MACE-MPA-0 (machine-learned potential) predicts that Al2SrGe2O8 (P-3, trigonal) has a cell volume per atom of 15.1 Å³ per atom.
r2SCAN+D3(BJ) gives IrTiO4 (I41md, tetragonal) a cell volume per atom of 10.5 Å³ per atom.
SevenNet-l3i5 (machine-learned potential) predicts that Ni2Pd3Fe (P2/m, monoclinic) has a cell volume per atom of 13.4 Å³ per atom.
r2SCAN meta-GGA gives ordered Mo0.5W0.5SiGe (Cmmm, orthorhombic) a cell volume per atom of 14.2 Å³ per atom.
DFT-LDA predicts that Ni2TaSi2 (Fmmm, orthorhombic) has a cell volume per atom of 12.4 Å³ per atom.
PET-OMat-S (machine-learned potential) predicts that SnGe2 (Imma, orthorhombic) has a cell volume per atom of 27.9 Å³ per atom.
HSE06 hybrid DFT gives SnHfS3Se (Imm2, orthorhombic) a cell volume per atom of 24.5 Å³ per atom.
MACE-MPA-0 (machine-learned potential) predicts that VO2 (P-1) has a cell volume per atom of 12.5 Å³ per atom. Experimentally, VO2 (P21/c) has a volume of 9.79 Å³/atom (diffraction).
r2SCAN+D4 predicts that La2AlSi (P21/m) has a cell volume per atom of 27.4 Å³ per atom.
r2SCAN meta-GGA gives ordered Ba0.5Sr0.5Te (P4/mmm, tetragonal) a cell volume per atom of 41.1 Å³ per atom.
MACE-MPA-0 (machine-learned potential) predicts that Ni2Co (C2/c, monoclinic) has a cell volume per atom of 11.0 Å³ per atom.
DFT (PBEsol) gives PtNd (Cmcm, orthorhombic) a cell volume per atom of 22.9 Å³ per atom. In the lab, it shows a volume of 23.51 Å³/atom (diffraction).
r2SCAN meta-GGA predicts that ordered Cu2CoSi0.5Ge0.5O5 (Cm, monoclinic) has a cell volume per atom of 11.5 Å³ per atom.
r2SCAN meta-GGA predicts that La2Y2Sb3Bi (I4/mmm, tetragonal) has a cell volume per atom of 33.1 Å³ per atom.
PET-OMAD-S (machine-learned potential) predicts that AuCs5P2 (R-3m, rhombohedral) has a cell volume per atom of 35.8 Å³ per atom.
revPBE0 predicts that ordered Sn0.25Ge0.5Si0.25Se0.25S1.75 (P1, triclinic) has a cell volume per atom of 26.9 Å³ per atom.